Formation energy, by material and method

### β-Li2SO4 (P21/c)
| source | value | notes |
|---|---|---|
| GGA-PBEsol | -1.987 eV/atom | calculated |
| HSE | -1.991 eV/atom | calculated |
| r2SCAN+rVV10 | -2.073 eV/atom | calculated |
| PBE+D3(BJ) | -1.856 eV/atom | calculated |
| SevenNet-0 (machine-learned potential) | -1.939 eV/atom | calculated |
| r²SCAN | -2.043 eV/atom | calculated |
| GGA-PBE | -1.936 eV/atom | calculated |
| MACE-MPA-0 (machine-learned potential) | -2.067 eV/atom | calculated |
| measured | -1437 kJ/mol, or -2.127 eV/atom | formation enthalpy, powder, 298 K, tabulated standard enthalpy |
| measured | -343.33 kcal/mol, or -2.1269 eV/atom | formation enthalpy, β |
| measured | -1436.4 kJ/mol, or -2.1268 eV/atom | formation enthalpy, 298.15 K, solution calorimetry |

### Ba(ClO4)2·3H2O (P63/m)
| source | value | notes |
|---|---|---|
| r²SCAN | -0.882 eV/atom | calculated |
| measured | -405.4 kcal/mol for Ba(ClO4)2(H2O)3, or -0.879 eV/atom | formation enthalpy, 298 K |
| measured | -1696 kJ/mol for Ba(ClO4)2(H2O)3, or -0.8789 eV/atom | formation enthalpy, 298 K |
| measured | -404.3 kcal/mol for Ba(ClO4)2(H2O)3, or -0.8766 eV/atom | formation enthalpy, 298 K |

### δ-Y2S3 (P21/m)
| source | value | notes |
|---|---|---|
| rVV10 | -2.194 eV/atom | calculated |
| HSE | -2.328 eV/atom | calculated |
| HSE06+D3 | -2.43 eV/atom | calculated |
| GGA-PBE | -2.113 eV/atom | calculated |
| DFT-LDA | -2.196 eV/atom | calculated |
| GGA-PBEsol | -2.148 eV/atom | calculated |
| BLYP | -2.21 eV/atom | calculated |
| PBE0 | -2.342 eV/atom | calculated |
| measured | -1180 kJ/mol, or -2.446 eV/atom | formation enthalpy, 298 K |

### α-quartz-type FePO4
| source | value | notes |
|---|---|---|
| r²SCAN | -2.103 eV/atom | calculated |
| r2SCAN+U | -2.181 eV/atom | calculated |
| measured | -1267 kJ/mol, or -2.189 eV/atom | formation enthalpy, α, 298 K |

### B31 RhGe
| source | value | notes |
|---|---|---|
| AM05 | -0.591 eV/atom | calculated |
| SevenNet-l3i5 (machine-learned potential) | -0.563 eV/atom | calculated |
| BEEF-vdW, with its ensemble's spread | -0.5 eV/atom | calculated |
| OFR2 | -0.539 eV/atom | calculated |
| HSE | -0.746 eV/atom | calculated |
| GGA-PBEsol | -0.59 eV/atom | calculated |
| rev-vdW-DF2 | -0.526 eV/atom | calculated |
| GGA-PBE | -0.538 eV/atom | calculated |
| measured | -110 kJ/mol, or -0.59 eV per atom | formation enthalpy, by direct synthesis calorimetry |
| measured | -113.8 kJ/mol, or -0.5897 eV/atom | formation enthalpy, direct synthesis calorimetry |

### MnSb (P63/mmc)
| source | value | notes |
|---|---|---|
| GGA-PBEsol | -0.002 eV/atom | calculated |
| PET-OMat-S (machine-learned potential) | -0.044 eV/atom | calculated |
| MACE-MPA-0 (machine-learned potential) | -0.062 eV/atom | calculated |
| measured | -50 kJ/mol, or -0.26 eV/atom | formation enthalpy, 298 K, thermochemical tables |
| measured | -27.2 kJ/mol, or -0.141 eV/atom | formation enthalpy, hexagonal, 298 K |

### Rb2CrO4 (Pnma)
| source | value | notes |
|---|---|---|
| r²SCAN | -2.148 eV/atom | calculated |
| r2SCAN+rVV10 | -2.187 eV/atom | calculated |
| r2SCAN+U | -2.085 eV/atom | calculated |
| measured | -338 kcal/mol, or -2.094 eV/atom | formation enthalpy, 298 K |

### Os2Si3 (Pbcn)
| source | value | notes |
|---|---|---|
| PBE+D3 | -0.51 eV/atom | calculated |
| HSE06, corrected for spin-orbit coupling | -0.542 eV/atom | calculated |
| r²SCAN | -0.449 eV/atom | calculated |
| PBE0 | -0.596 eV/atom | calculated |
| GGA-PBEsol | -0.502 eV/atom | calculated |
| vdW-DF3-opt2 | -0.419 eV/atom | calculated |
| GGA-PBE | -0.437 eV/atom | calculated |
| HSE | -0.587 eV/atom | calculated |
| measured | -49.5 kcal/mol, or -0.429 eV/atom | formation enthalpy, 298 K |

### orthorhombic Ba2SiO4 (Pnma)
| source | value | notes |
|---|---|---|
| vdW-DF-cx | -3.145 eV/atom | calculated |
| BLYP | -3.072 eV/atom | calculated |
| LAK | -3.252 eV/atom | calculated |
| GGA-PBE | -2.98 eV/atom | calculated |
| r²SCAN | -3.264 eV/atom | calculated |
| PBE0 | -3.115 eV/atom | calculated |
| DFT-LDA | -3.343 eV/atom | calculated |
| PBE+D3 | -3.086 eV/atom | calculated |
| measured | -2287.8 kJ/mol, or -3.3874 eV/atom | formation enthalpy, 298 K |

### NaSb (P21/c)
| source | value | notes |
|---|---|---|
| HSE | -0.395 eV/atom | calculated |
| GGA-PBEsol | -0.314 eV/atom | calculated |
| LAK | -0.396 eV/atom | calculated |
| GGA-PBE | -0.333 eV/atom | calculated |
| r²SCAN | -0.457 eV/atom | calculated |
| DFT-LDA | -0.335 eV/atom | calculated |
| vdW-DF2 | -0.395 eV/atom | calculated |
| vdW-DF3-opt2 | -0.335 eV/atom | calculated |
| measured | -66.11 kJ/mol, or -0.3426 eV/atom | formation enthalpy, selected value of Hultgren et al. |

### α-NiMoO4
| source | value | notes |
|---|---|---|
| GGA-PBEsol | -1.585 eV/atom | calculated |
| r2SCAN+U | -1.739 eV/atom | calculated |
| PBE+U | -1.817 eV/atom | calculated |
| r²SCAN | -1.838 eV/atom | calculated |
| r2SCAN+rVV10 | -1.863 eV/atom | calculated |
| r2SCAN+U+rVV10 | -1.718 eV/atom | calculated |
| HSE | -1.816 eV/atom | calculated |
| measured | -251.3 kcal/mol, or -1.816 eV/atom | formation enthalpy, 298 K |

### C14 YMg2 (P63/mmc)
| source | value | notes |
|---|---|---|
| GGA-PBE | -0.093 eV/atom | calculated |
| SevenNet-0 (machine-learned potential) | -0.094 eV/atom | calculated |
| PET-OMat-S (machine-learned potential) | -0.084 eV/atom | calculated |
| r²SCAN | -0.108 eV/atom | calculated |
| GGA-PBEsol | -0.081 eV/atom | calculated |
| PET-MAD-S 1.6 (machine-learned potential) | -0.13 eV/atom | calculated |
| measured | -42.61 kJ/mol, or -0.1472 eV/atom | formation enthalpy, calorimetry |

### BaSi (Cmcm)
| source | value | notes |
|---|---|---|
| RPBE | -0.517 eV/atom | calculated |
| GGA-PBEsol | -0.5 eV/atom | calculated |
| GGA-PBE | -0.448 eV/atom | calculated |
| r2SCAN+rVV10 | -0.557 eV/atom | calculated |
| PET-OMat-S (machine-learned potential) | -0.426 eV/atom | calculated |
| r²SCAN | -0.531 eV/atom | calculated |
| DFT-LDA | -0.581 eV/atom | calculated |
| PET-MAD-S 1.6 (machine-learned potential) | -0.552 eV/atom | calculated |
| measured | -100.2 kJ/mol, or -0.5193 eV/atom | formation enthalpy, powder, Knudsen effusion vapour pressures |
| measured | -100 kJ/mol, or -0.519 eV per atom | formation enthalpy, give or take 0.03, by Knudsen effusion |

### NaClO2 (C2/c)
| source | value | notes |
|---|---|---|
| r2SCAN+rVV10 | -0.786 eV/atom | calculated |
| r²SCAN | -0.725 eV/atom | calculated |
| PBEsol+D3(BJ) | -0.783 eV/atom | calculated |
| GGA-PBE | -0.644 eV/atom | calculated |
| MACE-MPA-0 (machine-learned potential) | -0.836 eV/atom | calculated |
| HSE | -0.613 eV/atom | calculated |
| SevenNet-0 (machine-learned potential) | -0.719 eV/atom | calculated |
| GGA-PBEsol | -0.714 eV/atom | calculated |
| measured | -307 kJ/mol, or -0.795 eV/atom | formation enthalpy, 298.15 K |

### Ag2O3 (Fdd2)
| source | value | notes |
|---|---|---|
| GGA-PBE | 0.027 eV/atom | calculated |
| vdW-DF2 | -0.267 eV/atom | calculated |
| SevenNet-0 (machine-learned potential) | 0.05 eV/atom | calculated |
| r²SCAN | -0.045 eV/atom | calculated |
| HSE | 0.276 eV/atom | calculated |
| GGA-PBEsol | -0.038 eV/atom | calculated |
| DFT-LDA | -0.255 eV/atom | calculated |
| WC | -0.088 eV/atom | calculated |
| measured | 33.9 kJ/mol, or 0.0703 eV/atom | formation enthalpy, 298 K |
| measured | 34 kJ/mol, or 0.0705 eV/atom | formation enthalpy |

### CrCl3·6H2O (C2/c)
| source | value | notes |
|---|---|---|
| r2SCAN+U+rVV10 | -1.19 eV/atom | calculated |
| measured | -2430 kJ/mol for CrCl3(H2O)6, or -1.145 eV/atom | formation enthalpy, [Cr(H2O)4Cl2]Cl·2H2O isomer, 298 K |